We ran GW (G₀W₀@PBE) on Al2PSb in P3m1 and found that its computed Eg (direct) is 0.797 eV. When TaVNb2O10 in Cm is calculated with rSCAN (remark: doubtful: the cells may differ in a second way, such as a distortion that only some of them made, so their differences needn't come from the stated change), the me* is 0.88 m₀. When HfTiN in Cmmm is calculated with PET-OMat-S (machine-learned potential), the heat of formation is -1.3 eV per atom. We ran vdW-DF on PbZrO3 in Amm2 (-1% biaxial strain in the (001) plane) and found that its me* is 0.37 m₀. When Li3SbNi2O6 in C2/c (+1.5% biaxial strain in the (100) plane) is calculated with PBE, the max. atomic spin moment ms is 1.535 Bohr magnetons, the ΔE vs. the undeformed cell is 3.437 meV/atom and the mean biaxial stress (tension positive) is 3.979 GPa. Experiment gives Li3SbNi2O6 (C2/m) an ordered moment of 1.62 μB (for Ni, at a low temperature, by neutron diffraction, on a powder). We ran HSE06 on ordered Sc0.75In0.25N in C2/m and found that its computed energy gap is 1.8 eV. When RuSi2 in Fm-3m (using the CoSi2 cell parameters) is calculated with PET-OMat-S (machine-learned potential) (remark: without LO-TO splitting), the highest-frequency Γ mode without LO–TO splitting is 396 cm-1. We ran GFN1-xTB (tight binding) on SC16 GaAs (remark: without LO-TO splitting) and found that its highest-frequency Γ mode without LO–TO splitting is 230 cm-1. In the lab, GaAs (F-43m) shows a highest zone-centre phonon of 268.2 cm⁻¹ (far-infrared ellipsometry). We ran PBEsol on SmLa in P4/mmm and found that its mean density of states in a window of roughly ±0.2 eV centred on EF is 4.553 states/eV per atom, its mean Fermi velocity ⟨vF⟩ is 1.247 10⁵ m/s, its spin polarization near EF is 71.21 % and its max. atomic spin moment ms is 5.566 Bohr magnetons. We ran PBE on corundum-type V2O3 in R-3c (collinear AFM, moments changing sign from one (10-10) plane to the next) and found that its mean density of states in a window of roughly ±0.4 eV centred on EF is 0.638 states/eV per atom, its max. atomic spin moment ms is 1.393 Bohr magnetons and its energy relative to the ferromagnetically initialized configuration is -12.43 meV per V atom. In experiments on V2O3 (R-3c), the ordered moment is 1.2 μB (for V). When Sc5AlN6 in C2/m is calculated with PET-OMAD-S+D3(BJ) (machine-learned potential), the average volume per atom is 10 Å3/atom. We ran LDA on CuAlCl2Br2 in Cm (-1% uniaxial deformation along [010]) (remark: doubtful) and found that its direction-averaged hole mass mh (harmonic mean) is 2.159 m₀. When BiAlSe3 in R-3c is calculated with PBEsol (remark: doubtful), the mean density of states in a window of roughly ±0.2 eV centred on EF is 0.131 states/eV per atom. We ran PW91 on Mg6LaCu in Amm2 (external pressure of 1.5 GPa) and found that its total DOS at the Fermi energy is 0.380 states/eV per atom. When LuCuSSe in I4_1md is calculated with PBE, the average volume per atom is 21 Å3/atom. We ran PBE+D3(BJ)+SOC on Ga2AlAs2Sb in I-4m2 and found that its computed energy gap is 0.0 eV.